Within PBEsol, chalcopyrite copper aluminum diselenide is found to have an incompressibility of 73 GPa. Experimentally, it has a bulk modulus of 84 GPa (chalcopyrite). Within r2SCAN, MoCr3W2 in Amm2, orthorhombic is found to have an average distance between Mo and its 14 nearest neighbours of 2.785 Å. NaGeAs in P63mc, hexagonal was studied in PET-OMat-S (machine-learned potential), where its min. optical phonon freq. at Γ (imag. as negative) equals 36.18 cm^-1, its mean κ_lat (T = 300 K) equals 2.654 W/(m K), its in-plane (⊥ c) lattice thermal conductivity at room temperature equals 3.415 W/(m K), its c-axis lattice thermal conductivity at room temperature equals 1.133 W/(m K) and its direction-averaged lattice contribution to the thermal conductivity at room temperature with every element isotopically pure equals 2.691 W/(m K). Within PET-OMat-S (machine-learned potential), half-Heusler HfPtGe in F-43m (at 5 GPa) is found to have a mean κ_lat (T = 300 K) of 16.73 W/(m K) and a direction-averaged lattice contribution to the thermal conductivity at room temperature with every element isotopically pure of 17.11 W/(m K). Li4OBrI in I4mm, tetragonal was studied in LDA, where its theoretical minimum direct energy gap equals 4.234 eV. Within RPA@r2SCAN, ZnBaBO3F in P-6, hexagonal is found to have a formation energy of -2.84 eV per atom. RhCo2Y2Si in C2/m, monoclinic was studied in HSE06, where its volume equals 15.7 Å³ per atom. Ga2SbN2As in P3m1, trigonal was studied in PBEsol, where its (ρλ)_ab equals 24.34 10⁻¹⁶ Ω m², its c-axis resistivity–mean free path product equals 631.6 10⁻¹⁶ Ω m², its Poisson's ratio from the Hill-averaged bulk and shear moduli equals 0.328, its v_L (polycrystal) equals 4.807 km s⁻¹, its transverse sound velocity v_t of the polycrystalline aggregate equals 2.434 km s⁻¹ and its elastic-constant Debye temperature T_D equals 315.3 K. Within HSE06, zinc cyanamide (ZnCN2) in I-42d, tetragonal is found to have a theoretical minimum direct energy gap of 5.274 eV. Sb3GaP4 in P3m1, trigonal (with the lattice vectors of In3GaP4) was studied in HSE06, where its theoretical band gap equals 0.00 eV. Within MACE-MPA-0 (machine-learned potential), Cd2OSe in P3m1 (at 1 GPa) is found to have a min. optical phonon freq. at Γ (imag. as negative) of 36.63 cm^-1. TiAl in P4/mmm (on the lattice of MnAl) was studied in MACE-MPA-0 (machine-learned potential) (remark: without LO-TO splitting), where its highest-frequency Γ mode without LO–TO splitting equals 414 cm^-1. NbSnK2O6 in Fm-3m, cubic was studied in PBEsol, where its incompressibility equals 157 GPa. AlGa2ZnBa in I-4m2, tetragonal was studied in r2SCAN+rVV10, where its density of states N(E) averaged over approximately E_F ± 0.2 eV equals 0.315 states/eV per atom, its polarization-averaged intraband plasma energy equals 4.655 eV, its intraband plasma energy for polarisation parallel to the basal plane equals 5.023 eV, its ħω_p,c equals 3.813 eV, its ⟨ρλ⟩ (orientational average) equals 17.41 10⁻¹⁶ Ω m² and its (ρλ)_ab equals 15.88 10⁻¹⁶ Ω m². Within PBEsol, Al2NP in Pmn21 is found to have an elastic-constant Debye temperature T_D of 578.4 K. B3N2P in Imm2, orthorhombic was studied in SCAN+rVV10, where its volume equals 7.7 Å³ per atom. Within MACE-MPA-0 (machine-learned potential), SnSr2Se3 in P-3m1, trigonal is found to have a volume of 30.5 Å³ per atom. Within r2SCAN, GaNiAs in P4/nmm, tetragonal is found to have a c-axis resistivity–mean free path product of 13.26 10⁻¹⁶ Ω m². CdI2-type silicon disulfide was studied in PBEsol+D3 (remark: without LO-TO splitting), where its highest-frequency Γ mode without LO–TO splitting equals 575 cm^-1. Experiment gives SiS2 (bulk chain structure of edge-sharing tetrahedra, Ibam) a highest zone-centre phonon of 630 cm⁻¹ (Raman). Within r2SCAN, Ga4NiCo3Ge4 in I-42m, tetragonal (remark: not the ground state) is found to have a volume of 14.3 Å³ per atom. Zn4PdCu2 in I4/mmm, tetragonal was studied in optB86b-vdW, where its formation energy equals -0.15 eV per atom. Within PBEsol, YCuGe in P63mc, hexagonal is found to have an elastic tensor component C33 of 93.93 GPa, an elastic tensor component C44 of 76.13 GPa, a Poisson's ratio from the Hill-averaged bulk and shear moduli of 0.241, a v_L (polycrystal) of 5.066 km s⁻¹, a transverse sound velocity v_t of the polycrystalline aggregate of 2.960 km s⁻¹ and an elastic-constant Debye temperature T_D of 370.8 K. Within r2SCAN, WN in Cm is found to have a shortest W–X distance (X any atom) of 2.077 Å. Within r2SCAN+SOC, SnK2H6 in P-3m1, trigonal is found to have a formation energy of -0.06 eV per atom.